DFT results

Crystal & Symmetry & Case & Functional & Remark & Result & observed \\
\hline
FrSnTe3 & P-1 & - & r2SCAN0 & - & calculated maximum bandgap in the neighbourhood of the Fermi energy 2.245 eV; calculated ε(lowest unoccupied) − ε(highest occupied) 2.245 eV & - \\
SrScCuTe3 & P2_1/m & - & HSE06 hybrid DFT & - & calculated maximum bandgap in the neighbourhood of the Fermi energy 0.895 eV; calculated ε(lowest unoccupied) − ε(highest occupied) 0.895 eV & - \\
Ag2GaBO4 & I-4 & point defect Cd_Ga, substituted fraction x = 1/5 & r2SCAN meta-GGA & - & calculated maximum bandgap in the neighbourhood of the Fermi energy 0.728 eV; calculated ε(lowest unoccupied) − ε(highest occupied) 0.000 eV & - \\
In2GaAl3Sb6 & P1 & neutral Al vacancy (site 3 of 3), 36-atom cell & HSE06 hybrid DFT & - & calculated maximum bandgap in the neighbourhood of the Fermi energy 0.858 eV; calculated ε(lowest unoccupied) − ε(highest occupied) 0.000 eV & - \\
RbYTl2Cl6 & R3 & - & DFT (PBEsol) & - & calculated maximum bandgap in the neighbourhood of the Fermi energy 4.280 eV; calculated ε(lowest unoccupied) − ε(highest occupied) 4.280 eV & - \\
GeSi2N4 & P2_1/m & point defect Sb_Si (site 1 of 2), substituted fraction x = 1/8 & r2SCAN meta-GGA & - & calculated maximum bandgap in the neighbourhood of the Fermi energy 1.969 eV; calculated ε(lowest unoccupied) − ε(highest occupied) 0.000 eV & - \\
Ca2BiSbO6 & R3 & - & HSE06 hybrid DFT & - & calculated maximum bandgap in the neighbourhood of the Fermi energy 3.635 eV; calculated ε(lowest unoccupied) − ε(highest occupied) 3.635 eV & - \\
Ba2Zr3O8 & C2/m & point defect Va_O⁰ (site 1 of 3), 26-site supercell & DD-r2SCANH & - & calculated maximum bandgap in the neighbourhood of the Fermi energy 3.675 eV; calculated ε(lowest unoccupied) − ε(highest occupied) 2.572 eV & - \\
Li2MnBr5 & Cm & point defect Ti_Mn, substituted fraction x = 1/4 & RS-DDH & doubtful: the moment doesn't fit the electron count, so bands are partly filled on this k-mesh & calculated maximum bandgap in the neighbourhood of the Fermi energy 1.180 eV; calculated ε(lowest unoccupied) − ε(highest occupied) 0.000 eV; total magnetization of the cell 4 μ_B; largest atomic spin magnetic moment 4.342 μ_B & - \\
ZnSe & - & point defect Rh_Zn, substituted fraction x = 1/16 & r2SCAN+D3(BJ) & - & calculated maximum bandgap in the neighbourhood of the Fermi energy 0.919 eV; calculated ε(lowest unoccupied) − ε(highest occupied) 0.919 eV & undoped ZnSe (zincblende, F-43m): band gap 2.67 eV \\
BaCuPS4 & I-4 & point defect Ni_Cu, substituted fraction x = 1/4 & HSE06 hybrid DFT & - & calculated maximum bandgap in the neighbourhood of the Fermi energy 3.079 eV; calculated ε(lowest unoccupied) − ε(highest occupied) 3.079 eV; total magnetization of the cell 1 μ_B; largest atomic spin magnetic moment 0.904 μ_B & - \\
InPO4 & I41/amd & Pb substituting for In, 1 in 8 & r2SCAN+rVV10 & - & calculated maximum bandgap in the neighbourhood of the Fermi energy 2.139 eV; calculated ε(lowest unoccupied) − ε(highest occupied) 0.311 eV & undoped InPO4 (orthorhombic, Cmcm): band gap 4.5 eV \\
Fr2NiCl6 & Fm-3m & - & r2SCAN meta-GGA & - & calculated maximum bandgap in the neighbourhood of the Fermi energy 1.034 eV; calculated ε(lowest unoccupied) − ε(highest occupied) 1.034 eV & - \\
BeCd3Zn2Te6 & P1 & point defect Va_Zn⁰ (site 2 of 2), 24-site supercell & HSE06 hybrid DFT & - & calculated maximum bandgap in the neighbourhood of the Fermi energy 1.988 eV; calculated ε(lowest unoccupied) − ε(highest occupied) 0.000 eV & - \\
α-SrSiO3 & C2/c & Co substituting for Si (site 2 of 2), 1 in 6 & PBEsol+U & - & calculated maximum bandgap in the neighbourhood of the Fermi energy 1.588 eV; calculated ε(lowest unoccupied) − ε(highest occupied) 0.723 eV & - \\
Cu2ZnGeTe4 & I-4 & Co substituting for Zn, 1 in 4 & TPSSh & - & calculated maximum bandgap in the neighbourhood of the Fermi energy 0.339 eV; calculated ε(lowest unoccupied) − ε(highest occupied) 0.339 eV; total magnetization of the cell 3 μ_B; largest atomic spin magnetic moment 2.248 μ_B & - \\
Cd9Al2Zn13O24 & Cm & dopants close together & HSE06 hybrid DFT & - & calculated maximum bandgap in the neighbourhood of the Fermi energy 0.757 eV; calculated ε(lowest unoccupied) − ε(highest occupied) 0.000 eV & - \\
Na2PbI4 & Cmmm & Sn substituting for Pb, 1 in 4 & r2SCAN+rVV10 & - & calculated maximum bandgap in the neighbourhood of the Fermi energy 2.765 eV; calculated ε(lowest unoccupied) − ε(highest occupied) 2.765 eV & - \\
Cd3ZnSn2O8 & Pm & - & DFT (PBEsol) & - & calculated maximum bandgap in the neighbourhood of the Fermi energy 0.536 eV; calculated ε(lowest unoccupied) − ε(highest occupied) 0.536 eV & - \\
InGa3AlN5 & R3m & point defect In_Ga⁰ (site 3 of 3), 40-site supercell & HSE06 hybrid DFT & - & calculated maximum bandgap in the neighbourhood of the Fermi energy 2.010 eV; calculated ε(lowest unoccupied) − ε(highest occupied) 2.010 eV & - \\
SbSeO & - & point defect Te_Sb in a sheet, substituted fraction x = 1/10 & HSE06 hybrid DFT & - & calculated maximum bandgap in the neighbourhood of the Fermi energy 2.155 eV; calculated ε(lowest unoccupied) − ε(highest occupied) 0.000 eV & - \\
ZrGeO4 & C2/c & - & revM11 & - & calculated maximum bandgap in the neighbourhood of the Fermi energy 11.75 eV; calculated ε(lowest unoccupied) − ε(highest occupied) 11.75 eV & - \\
PbTe2 & Pa-3 & point defect Pb_Te⁰, 24-site supercell & HSE06 hybrid DFT & - & calculated maximum bandgap in the neighbourhood of the Fermi energy 0.208 eV; calculated ε(lowest unoccupied) − ε(highest occupied) 0.000 eV & - \\
columbite-type SnO2 & - & point defect Ir_Sn, substituted fraction x = 1/8 & DFT (PBEsol) & - & calculated maximum bandgap in the neighbourhood of the Fermi energy 1.035 eV; calculated ε(lowest unoccupied) − ε(highest occupied) 0.059 eV & SnO2 (Pbcn): band gap 3.74 eV (film, optical transmission) \\